Simulation summary

PbTiO₂Se [P4/mmm], cell parameters taken from PbTiO₂S by MACE-MPA-0+D3(BJ) (machine-learned potential) => lowest Γ-point phonon frequency excluding acoustic modes (imaginary reported as negative) -232.0 1/cm
tin telluride [R3m] by r²SCAN+rVV10 => lowest Γ-point phonon frequency excluding acoustic modes (imaginary reported as negative) 45.22 1/cm
GaAl₂As₃ [P3m1], uniaxially strained by +1.6% along [1-100] by DFT-PBEsol => lowest Γ-point phonon frequency excluding acoustic modes (imaginary reported as negative) 59.87 1/cm
Hf₂MoN₃ [I4/mmm] by MACE-MPA-0 (machine-learned potential) => lowest Γ-point phonon frequency excluding acoustic modes (imaginary reported as negative) 40.80 1/cm
Y2ScAlN4 [R-3m] by MACE-MPA-0 (machine-learned potential) => lowest Γ-point phonon frequency excluding acoustic modes (imaginary reported as negative) 99.92 1/cm
RuCoNiSi₆ [P3m1] by PET-OMat-S (machine-learned potential) => lowest Γ-point phonon frequency excluding acoustic modes (imaginary reported as negative) 81.41 1/cm
ordered Ga₀.₅Al₀.₅N [P3m1] by DFT-r2SCAN => lowest Γ-point phonon frequency excluding acoustic modes (imaginary reported as negative) 191.5 1/cm, average high-frequency dielectric constant 4.756, orientationally averaged refractive index in the long-wavelength limit 2.181, optical anisotropy Δn (n_e − n_o) 0.032; vs experimental value: Ga0.5Al0.5N (alloy, P63mc): electronic permittivity = 4.4 (film, in the basal plane, infrared ellipsometry)
zinc blende aluminum phosphide [F-43m], strained +2.25% in shear between [110] and [001] by GFN1-xTB (tight binding) => lowest Γ-point phonon frequency excluding acoustic modes (imaginary reported as negative) 362.5 1/cm